Q: What does EAM (force field) give for Cu5Au3 (Cmmm) ((001) plane strained biaxially by -1.2%)?
A: The volume is 13.4 Å3/atom.

Q: What does PBEsol give for GaIn2Sc3N6 (P2/m)?
A: The theoretical smallest valence-to-conduction band gap at the same k-point is 0.634 eV.

Task: estimate the HSE06 result for Ga2Au2Ba (I4/mmm) (+0.75% strain applied along the [001] axis).
Answer: lowest zone-centre optic mode frequency (negative when imaginary) 55.49 cm-1

Q: What does MACE-MPA-0 (machine-learned potential) give for ordered Ba0.5Sr0.5Te (R-3m) (-1.5% strain applied along the [11-20] axis)?
A: The E_strained − E_unstrained is 1.221 meV per atom and the uniaxial tensile stress (negative in compression) is -0.639 GPa.

Task: estimate the HSE06+D3(BJ) result for VWS3Se (P3m1).
Answer: lowest zone-centre optic mode frequency (negative when imaginary) 40.79 cm-1

Q: What does HSE06 give for Al3PAs2 (Imm2) (+3% biaxial strain in the (001) plane, other dimensions held)?
A: The theoretical band gap Eg is 2.07 eV.

Q: What does r²SCAN give for α-SnS (Pnma) (under 1.5 GPa)?
A: The unit-cell parameter a is 11.13 Å, the lattice parameter b is 3.948 Å, the c-axis lattice parameter is 4.409 Å, the mass per unit volume is 5.170 g/cm^3, the ⟨dNN⟩ is 2.631 Å and the shortest center-to-vertex distance in the Sn coordination polyhedron is 2.631 Å.
In experiments on SnS (Pnma), a = 11.201, b = 3.988, c = 4.332 Å (powder XRD, on the paper's own axes). In experiments on SnS (orthorhombic, Pnma) at ambient pressure, the density is 5.08 g/cm³.

Q: What does PBEsol give for Al3In2PAs4 (I-4m2) (under 4 GPa) (remark: doubtful)?
A: The εs is 12.6.

Task: estimate the r²SCAN result for Zn3Cd3S2Se4 (P3m1).
Answer: lowest zone-centre optic mode frequency (negative when imaginary) 24.52 cm-1

Task: estimate the PBEsol result for PtZrBa2O6 (Fm-3m) (remark: without LO-TO splitting).
Answer: highest optical phonon frequency at Γ 784 cm-1

Q: What does r²SCAN give for Ga5P3AsSb (R3m)?
A: The mass per unit volume is 4.740 g/cm^3, the ⟨dNN⟩ is 2.401 Å, the unit-cell parameter a is 3.981 Å, the c-axis lattice parameter is 48.86 Å and the mean distance between the gallium site and the 4 closest atoms is 2.442 Å.

Task: estimate the r²SCAN result for NbSb (P213).
Answer: N(E) within ~0.2 eV of EF 0.754 states/eV per atom

Task: estimate the r2SCAN+rVV10 result for TiS3 (Cmcm) ((010) plane strained biaxially by +0.75%).
Answer: E_strained − E_unstrained 1.041 meV per atom and average in-plane stress (σxx + σyy)/2 (tensile > 0) 1.163 GPa

Task: estimate the PET-MAD-S 1.6 (machine-learned potential) result for In3Ti4 (P6/mmm).
Answer: bulk modulus K 106 GPa

Q: What does PBEsol give for MoWTi2C4 (P2/m)?
A: The E_form is -0.53 eV atom⁻¹.

Q: What does LDA give for CuCdSb (F-43m)?
A: The volume is 19.7 Å3/atom.